## PdTe2 in P-3m1
r2SCAN, from the Fermi surface results
⟨ωp⟩ (r2SCAN): 5.71 eV
experimental value: plasma energy 4.5 eV (in the basal plane, 10 K, infrared reflectivity)

## tetragonal KOsSi in P4/nmm
r2SCAN, from the Fermi surface results
⟨ωp⟩ (r2SCAN): 3.10 eV